Simulation summary

With DD-RSH-CAM, we obtain for Bi₄S₃OCl₄ (P3m1, trigonal) a calculated min. direct gap of 2.815 eV. With DFT (LDA), we obtain for Mg5ZnO6 (P-6m2) (at 2 GPa) a calculated min. direct gap of 3.132 eV. With rSCAN, we obtain for WLiRbO₄ (I4̄, tetragonal) (on the lattice of CsLiWO4) a calculated min. direct gap of 5.075 eV. With LC-ωPBE, we obtain for Pb₃SeTe₂ (Immm, orthorhombic) (+2% biaxial strain in the (001) plane) a calculated min. direct gap of 4.412 eV. Calculations on ZnCdSSe (R3m, rhombohedral) with ωB97X yield a calculated min. direct gap of 6.547 eV. In experiments on Cd0.5Zn0.5S0.5Se0.5 (wurtzite, P63mc), the band gap is 2.43 eV (film, 300 K, optical transmission). Calculations on Ba2HFI2 (P-4m2) (-0.8% uniaxial strain along [110]) with DD-r²SCANH yield a calculated min. direct gap of 5.592 eV. With DSH, we obtain for AuCs₃I₂ (I4/mmm, tetragonal) a calculated min. direct gap of 4.532 eV. Calculations on Au₂BaSiTe₃Se (P1, triclinic) (-1.6% uniaxial strain along [100]) with DD-r²SCANH yield a calculated min. direct gap of 1.623 eV. With N12, we obtain for ilmenite magnesium titanate (-3.6% uniaxial strain along [1-100], other dimensions held) a calculated min. direct gap of 3.472 eV. In experiments on unstrained MgTiO3 (geikielite, R-3), the band gap is 3.7 eV. Calculations on 3R-MoS2 (R3m) with TASK yield a calculated min. direct gap of 1.903 eV. With HSE06+D3, we obtain for Zr₃HfI₈ (R3m, rhombohedral) a calculated min. direct gap of 0.925 eV. With RS-DDH, we obtain for RhCaO₆I (P312, trigonal) a calculated min. direct gap of 4.045 eV.